{"formula": "SnZnS2", "sg": "P-6m2", "xc": "rev-vdW-DF2", "calculated Eg [eV]": 0.5}
{"formula": "orthorhombic Ge3O8Si", "sg": "Cmmm, no. 65", "case": "+1% biaxial strain in the (100) plane", "xc": "PBE0@PBE", "calculated Eg [eV]": 4.2}
{"formula": "monoclinic O7Sc2SiTi", "sg": "Cm, no. 8", "case": "-3.6% biaxial strain in the (001) plane", "xc": "DFT-PBEsol", "calculated Eg [eV]": 3.9}
{"formula": "cubic strontium fluoride", "sg": "Fm-3m, no. 225", "case": "+2% biaxial strain in the (110) plane, other dimensions held", "xc": "HSE06@PBE", "calculated Eg [eV]": 8.9}
{"formula": "rhombohedral Al2O3 (alumina)", "sg": "R-3, no. 148", "xc": "PBE+D3(BJ)", "calculated Eg [eV]": 5.9, "measured": "Al2O3 (α (sapphire), R-3c): band gap = 8.8 eV"}
{"formula": "SiGe2N4", "sg": "P21/m", "xc": "HSE06@PBE", "calculated Eg [eV]": 4.5}
{"formula": "tetragonal Fe3Ni2", "sg": "P4/mmm, no. 123", "case": "+2% biaxial strain in the (001) plane, other dimensions held", "xc": "DFT-PBEsol", "calculated Eg [eV]": 0.0}
{"formula": "Ruddlesden-Popper Sr2SnO4", "sg": "I4/mmm", "case": "at 4 GPa", "xc": "DFT-PBEsol", "calculated Eg [eV]": 2.7, "measured": "Sr2SnO4 (Cmce) at ambient pressure: optical gap = 4.6 eV (roughly, at an unstated temperature, by optical absorption)"}
{"formula": "monoclinic InN6Sc5", "sg": "P2/m, no. 10", "case": "+2.4% biaxial strain in the (001) plane, other dimensions held", "xc": "WC", "calculated Eg [eV]": 0.4}
{"formula": "monoclinic As5Hf5O2", "sg": "C2/m, no. 12", "xc": "DFT (LDA)", "calculated Eg [eV]": 0.0}
{"formula": "orthorhombic NbO8TaW2", "sg": "Cmm2, no. 35", "case": "+2% biaxial strain in the (010) plane, other dimensions held", "xc": "DFT-PBEsol", "calculated Eg [eV]": 0.0}
{"formula": "HfMoS6Ti", "case": "isolated sheet, on the lattice of HfSnMoS6", "xc": "DFT-r2SCAN", "calculated Eg [eV]": 0.0}
{"formula": "monoclinic O8Si3Sn", "sg": "C2/m, no. 12", "xc": "DFT (LDA)", "calculated Eg [eV]": 3.6}
{"formula": "tetragonal barium titanate", "case": "-3.6% biaxial strain in the (001) plane, other dimensions held", "xc": "DFT-PBE", "calculated Eg [eV]": 1.9, "measured": "unstrained BaTiO3 (tetragonal, P4mm): band gap = 3.2 eV (approximate)"}
{"formula": "trigonal AlGa2InO6", "sg": "P-3m1, no. 164", "case": "+1.5% biaxial strain in the (10-10) plane", "xc": "HSE06@PBE", "calculated Eg [eV]": 3.4}
{"formula": "tetragonal InN2Sc", "sg": "P4/mmm, no. 123", "case": "-1.5% uniaxial strain along [100]", "xc": "DFT-HSE06", "calculated Eg [eV]": 1.7}